DFT results

| Crystal | Symmetry | Method | Result | expt. |
|---|---|---|---|---|
| BeCO₃ | No. 146 | HSE | calculated band gap 6.69 eV | - |
| Sr₃P₂ | No. 62 | r²SCAN | mass density 3.55 g cm⁻³; formation energy ΔE_cp relative to the most competing phases 24 meV atom⁻¹; E_coh 3.68 eV per atom | Sr3P2 (phase not stated): density 2.68 g/cm³ |
| P₂O₅ | No. 31 | r2SCAN+rVV10 | V/N 13.8 Å³ per atom | P2O5 (Pnma): volume 11.69 Å³/atom (diffraction) |
| NaNbN2 | P63/mmc | r2SCAN+rVV10 | formation energy from the elements -1.02 eV per atom | - |
| CsTlMnCl₆ | No. 216 | r2SCAN+U | calculated band gap 0.17 eV | - |
| LuRh₄Al₃ | No. 65 | r²SCAN | magnetic moment per atom 0.00 μ_B/atom | - |
| MnTiO₄ | No. 109 | PBE+U | V/N 10.2 Å³ per atom | - |
| As2O3 | Fdd2 | r2SCAN+rVV10 | formation energy from the elements -1.27 eV per atom | As2O3 (phase not stated): formation enthalpy -157 kcal/mol (298 K) |